Computed values

Calculations on tetragonal CsAuCl$_{3}$ perovskite (#139) (on the r2SCAN+rVV10 structure) with QSGW yield a computed smallest direct band-gap energy E$_{g}$,dir of 1.64 eV.
Calculations on zinc telluride (#216) (on the r2SCAN+rVV10 structure) with LC-ωPBE yield a computed smallest direct band-gap energy E$_{g}$,dir of 6.73 eV. As measured, ZnTe (F-43m) has a band gap of 2.25 eV (zinc blende).
Calculations on beta-AgI (P63mc) (on the r2SCAN+rVV10 structure) with G0W0@r²SCAN yield a computed smallest direct band-gap energy E$_{g}$,dir of 2.97 eV. Measurements on AgI (P63mc) find a band gap of 2.8 eV (wurtzite, 300 K).
Calculations on CeMoO$_{4}$Cl (#7) with r²SCANh yield a computed smallest direct band-gap energy E$_{g}$,dir of 2.03 eV.
Calculations on sodium beta-alumina (NaAl$_{11}$O$_{17}$) with r²SCAN0 yield a computed smallest direct band-gap energy E$_{g}$,dir of 7.78 eV. In the lab, it shows a band gap of 6.0 eV (β-alumina).
With HSE, we obtain for B-type samarium(III) oxide (on the r2SCAN structure) (remark: 4f levels left out) a computed smallest direct band-gap energy E$_{g}$,dir of 5.41 eV. In the lab, Sm2O3 (B-form, C2/m) shows an optical gap of 5.04 eV (film, 298 K, UV absorption edge).
With GGA-PBE, we obtain for alpha-germanium(II) sulfide a computed smallest direct band-gap energy E$_{g}$,dir of 1.24 eV. In experiments on it, the smallest direct gap is 1.59 eV (single crystal, 295 K, photoreflectance).
Calculations on alpha-BaZn$_{2}$As$_{2}$ (on the r2SCAN structure) with HSE06 with spin-orbit coupling yield a computed smallest direct band-gap energy E$_{g}$,dir of 0.71 eV.
With BEEF-vdW, we obtain for Na5Al3F14 (P4/mnc) a computed smallest direct band-gap energy E$_{g}$,dir of 6.72 eV.
With GLLB-SC, we obtain for barium copper sulfide fluoride (#129) (on the r2SCAN structure) a computed smallest direct band-gap energy E$_{g}$,dir of 3.22 eV. Measurements on BaCuSF (P4/nmm) find an optical gap of 3.2 eV (at about 300 K).
With B3LYP, we obtain for layered caesium antimony iodide a computed smallest direct band-gap energy E$_{g}$,dir of 2.67 eV.
Calculations on α-selenium(IV) oxide with B3LYP yield a computed smallest direct band-gap energy E$_{g}$,dir of 5.73 eV.
Calculations on InSb$_{2}$S$_{4}$Cl (#12) with optB86b-vdW yield a computed smallest direct band-gap energy E$_{g}$,dir of 1.55 eV. In experiments on InSb2S4Cl (C2/m), the band gap is 1.8 eV (UV-vis diffuse reflectance).
Calculations on monazite-type europium(III) phosphate with HSEsol yield a computed smallest direct band-gap energy E$_{g}$,dir of 3.09 eV.
Calculations on B20 osmium monosilicide (on the r2SCAN structure) with B3LYP yield a computed smallest direct band-gap energy E$_{g}$,dir of 1.55 eV. Experimentally, it has a band gap of 0.34 eV (cubic).
With HSE06, corrected for spin-orbit coupling, we obtain for rhombohedral Bi2Te3 (R-3m) a computed smallest direct band-gap energy E$_{g}$,dir of 0.09 eV. In experiments on Bi2Te3 (R-3m), the smallest direct gap is 0.18 eV.